- cobalt rhodium nickel silicide CoRhNi$_{4}$Si$_{6}$ (I4/mmm): WC (remark: doubtful: it includes the strain energy of another functional's geometry) energy relative to the composition-weighted average of CoNi$_{2}$Si$_{3}$ and RhNi$_{2}$Si$_{3}$ in their P4/mmm forms 17.21 meV/atom
- palladium nickel germanide Pd$_{3}$Ni$_{4}$Ge$_{4}$ (Imm2), point defect Al$_{Ge}$ (9-fold site), 1/12 substitution: PET-OMAD-S (machine-learned potential) substitution energy -0.60 eV
- intermetallic Co$_{2}$AuSn$_{4}$ (R-3m), (0001) face, t$_{film}$ = 9.0 Å: PBEsol+DMFT largest persistent d-electron local moment in the paramagnet 0.154 μ_B, maximum short-time (τ = 0) d-shell moment 1.391 μ_B, quasiparticle mass enhancement 1.270
- zirconium nickel oxide Zr$_{3}$NiO (Cmcm): N12 density of states N(E) averaged over approximately E$_{F}$ ± 0.4 eV 0.684 states/eV per atom
- intermetallic BaIn$_{4}$Ga$_{3}$ (P4/mmm), neutral point defect Ga$_{In}$, supercell of 32 atoms: BEEF-vdW density of states N(E) averaged over approximately E$_{F}$ ± 0.4 eV 0.351 states/eV per atom
- Sc3Ru2NiSn3, (10-10) film, about 13 Å thick (on the ordered crystal's own axes), with Lu for the outermost Sc: GGA-PBEsol work function Φ 3.77 eV
- intermetallic CrCu$_{8}$ (I4/mmm), (001) face, t$_{film}$ = 7.3 Å: MACE-MPA-0 (machine-learned potential) surface energy σ 1.43 J/m2
- α-PbO (P4/nmm): GW (G₀W₀@HSE06) theoretical maximum gap around the Fermi energy 1.930 eV, theoretical electronic gap between occupied and empty levels 1.930 eV [experiment: band gap 1.94 eV (an indirect gap, at 300 K, by optical absorption, on a single crystal)]
- potassium copper chloride KCuCl$_{2}$, (11-20) film, thickness: approx. 10 Å, indexing: ordered cell, substitution: Na for outermost K: HSE06 ionisation energy 6.85 eV
- BaLaNO (Pca2$_{1}$), (010) face, t$_{film}$ = 8.6 Å: r²SCAN+rVV10 surface energy σ 0.54 J/m2
- InSb5Se4Te5 (Cm), sheet, 1 layer: LDA harmonic average of the effective mass of holes over crystal directions 0.452 m0
- BaScCuSe3 (Cmcm): r²SCAN harmonic average of the effective mass of holes over crystal directions 0.469 m0
- In$_{3}$Ga$_{3}$As$_{2}$Sb$_{4}$ (Cm): GGA-PBEsol bulk modulus B 50 GPa
- Pt2S3Se (Cm): r²SCAN+D3(BJ) theoretical E$_{g}$^dir 0.611 eV
- Y5Al3C4 (P4/mbm), B substituting for C (next to 2 Al), 6.25% B: LDA density of states N(E) averaged over approximately E$_{F}$ ± 0.4 eV 0.350 states/eV per atom
- indium gallium aluminum arsenide In$_{2}$GaAl$_{3}$As$_{6}$ (P3m1), neutral point defect V$_{As}$ (site 2 of 6), 36-atom cell, chemical potentials of the pure elements: PET-OMat-S+D3(BJ) (machine-learned potential) formation energy E$_{f}$ 1.84 eV
- intermetallic Mn$_{2}$Co$_{2}$Ni$_{5}$ (C2/m): GGA-PBEsol magnetic moment 1.24 μB per atom
- LaPo (Fm-3m): HSEsol bulk modulus B 58 GPa
- intermetallic PdAgZn$_{2}$ (Fm-3m), (110) face, t$_{film}$ = 6.5 Å: r²SCAN surface energy σ 1.11 J/m2
- Ca2Au3Al4Si2 (Cmmm): LDA density of states N(E) averaged over approximately E$_{F}$ ± 0.4 eV 0.328 states/eV per atom
- scandium boride ScB$_{4}$ (P4/mbm), point defect Zr$_{Sc}$, 1/8 substitution: r²SCAN density of states N(E) averaged over approximately E$_{F}$ ± 0.4 eV 0.128 states/eV per atom
- Hf2GaN (P63/mmc), (10-10) surface, 8.3 Å film: r²SCAN+SOC density of states N(E) averaged over approximately E$_{F}$ ± 0.2 eV 0.478 states/eV per atom
- indium manganese iodide InMnI$_{3}$ (C2/m), (110) face, t$_{film}$ = 8.5 Å: GGA-PBEsol (remark: not the ground state) mean nearest-neighbour distance 2.775 Å, distance between the top and bottom atomic planes of the slab 6.925 Å, minimum distance between any two atoms 2.595 Å
- Li$_{2}$InSbSe$_{4}$ (I-4m2), (100) face, t$_{film}$ = 13.9 Å: BEEF-vdW density of states N(E) averaged over approximately E$_{F}$ ± 0.2 eV 0.054 states/eV per atom